Calculated properties

[vdW-DF] rhombohedral BiO6SbSr2 in R-3: energy of formation = -2.16 eV/atom
[HSE] cubic LiNi2Si in Fm-3m: calculated band gap = 0.00 eV
[r2SCAN+rVV10] tetragonal NbO6SnSr2 in I4/m: density of states within about 0.2 eV of the Fermi level = 0.700 states/eV per atom
[GGA-PBEsol] RbAlSi in P-6m2: energy of formation = 0.00 eV/atom
[GGA-PBEsol] monoclinic Cl4RbSTa in C2, under biaxial strain of +1% in the (010) plane: longest distance from Cl to its first shell of neighbours = 2.368 Å, strain normal to the (010) plane = -0.746 %
[GGA-PBEsol] monoclinic Cs2SnTe4Zn2 in C2/m: bulk modulus = 23 GPa
[HSE] Ca3PI3 in Pm, on the lattice of Cd3PI3: calculated smallest direct gap = 1.838 eV
[DFT-LDA] tetragonal LiN3 in I4/mcm: volume = 9.7 Å³/atom
[PET-MAD-S 1.6 (machine-learned potential)] orthorhombic AlGaTiZn in Pmmm: shear modulus (Hill average) = 54.98 GPa, Young's modulus (Hill average) = 138.3 GPa, Poisson's ratio (Hill average) = 0.258, longitudinal speed of sound in a polycrystal = 5.372 km/s, transverse speed of sound in a polycrystal = 3.070 km/s, elastic Debye temperature = 412.3 K
[GGA-PBEsol] hexagonal Cu2Ge in P-62m: energy of formation = 0.05 eV/atom
[GGA-PBEsol] Zr4AsN2S in P-6m2: energy of formation = -1.67 eV/atom
[HSE] tetragonal HfInS in P4/nmm: calculated band gap = 0.00 eV
[r²SCAN] cubic FK in Fm-3m, under biaxial strain of -0.8% in the (111) plane: volume = 18.6 Å³/atom; vs expt.: unstrained FK (Fm-3m): volume 19.11 Å³/atom (diffraction)
[r²SCAN] triclinic Br5ClInLi2Rb in P1 (remark: doubtful): hole mass (harmonic mean over directions) = 1.546 m_e
[GGA-PBEsol] cubic Cs2H6IrK in Fm-3m: mean electron mass = 0.83 m_e
[r²SCAN] cubic Rh2Sb in Fm-3m: energy of formation = -0.37 eV/atom
[HSE] tetragonal InSiTi2 in P4/mmm: density of states within about 0.2 eV of the Fermi level = 0.319 states/eV per atom
[GGA-PBEsol] tetragonal Ag2MgSe4Si in I-4 (remark: without LO-TO splitting): top optical phonon = 389 cm-1
[PET-OMat-S (machine-learned potential)] trigonal Mo5S2Se6Te2 in P3m1 (remark: doubtful: it includes the strain energy of another functional's geometry): energy of formation = -0.39 eV/atom
[r²SCAN] rhombohedral Cs2K2Sb2Zn in R-3m: volume = 47.6 Å³/atom
[r²SCAN] AlGaSTe2 in Cc: hole mass (harmonic mean over directions) = 0.533 m_e, highest zone-centre vibration of the computed cell = 466.5 cm⁻¹, energy of mixing from Ga2STe2 and Al2STe2 in the Imm2 structure = 2.600 meV/atom
[HSE] CdZnHg2STe3 in Amm2: volume = 31.2 Å³/atom
[LDA (VWN)] trigonal AlInN3Sc in P3m1, at a pressure of 8 GPa: calculated smallest direct gap = 2.098 eV
[MACE-MPA-0 (machine-learned potential)] NbIr2 in I4/mmm (remark: without LO-TO splitting): top optical phonon = 147 cm-1